Computed values

AM05 predicts that Cs2CaCd2S4 (C2/m) has a V/N of 29 Å³/atom. DFT (PBEsol) predicts that KAlTe2 (No. 5) has a V/N of 41 Å³/atom. rVV10 gives HfH2SeS (C2/m) a V/N of 20 Å³/atom. r2SCAN meta-GGA gives wurtzite ZnTe (No. 186) (+2.4% biaxial strain in the (10-10) plane) a V/N of 29 Å³/atom. Experiment gives unstrained ZnTe (P63mc) a volume of 27.59 Å³/atom (diffraction). DFT (PBEsol) predicts that RbLiCl2 (No. 129) (+0.8% uniaxial strain along [001]) has a V/N of 25 Å³/atom. PBE0 gives InGa3P3Sb (P3m1) a V/N of 24 Å³/atom. HSE06 hybrid DFT gives KNa2P (No. 225) a V/N of 23 Å³/atom. DFT-LDA gives MgGa2Se3Te (No. 1) a V/N of 26 Å³/atom. PET-OMAD-S+D3(BJ) (machine-learned potential) predicts that HgAlSbTe (No. 160) has a V/N of 30 Å³/atom. r2SCAN meta-GGA gives Ba2Ca6ZnAg3 (No. 107) a V/N of 33 Å³/atom. MS1 predicts that Li2Ag2SeS (No. 6) has a V/N of 19 Å³/atom. r2SCAN meta-GGA gives Ag2CdTiS2Te2 (No. 42) a V/N of 27 Å³/atom. HSE06 hybrid DFT gives Sc6SnSiO2 (No. 225) a V/N of 17 Å³/atom. PET-OMat-S (machine-learned potential) predicts that Au2C (No. 194) has a V/N of 15 Å³/atom. AM05 predicts that BaIn2AgZn (I4mm) has a V/N of 25 Å³/atom. r2SCAN meta-GGA gives Ta3In3Al2 (No. 189) a V/N of 19 Å³/atom.